Computed values

HISS+SOC predicts that MgAl₂Te₄ in P4/nbm, tetragonal has a calculated smallest direct gap of 0.958 eV.
hybrid DFT (HSE06) predicts that MgAl₂S₄ in P4̄2m, tetragonal has a calculated smallest direct gap of 4.212 eV. In the lab, MgAl2S4 (Pnma) shows an optical gap of 4.33 eV (at 13 K, by optical absorption, on a single crystal).
HISS gives InCl₂Br in C2/m, monoclinic (+3% shear deformation between [010] and [001]) a calculated smallest direct gap of 5.147 eV.
evGW@r²SCAN gives K2FBr in R-3m a calculated smallest direct gap of 7.854 eV.
hybrid DFT (HSE06) predicts that Tl₂HSBr in P2₁/m, monoclinic ([100] axis strained uniaxially by +2%) has a calculated smallest direct gap of 2.531 eV.
HSE06+D3(BJ) predicts that Tl₂O₂ClI in Pmm2, orthorhombic ((001)-plane biaxial strain: +1.2%) has a calculated smallest direct gap of 0.914 eV, an energy relative to the unstrained cell of 2.326 meV/atom and a mean in-plane stress, positive in tension of 1.444 GPa.
mBJ predicts that SrAl₂Te₄ in P4/nbm, tetragonal (under biaxial strain of -3% in the (110) plane, other dimensions fixed) has a calculated smallest direct gap of 1.811 eV.
hybrid DFT (HSE06) gives SnC in P42/mnm a calculated smallest direct gap of 1.857 eV.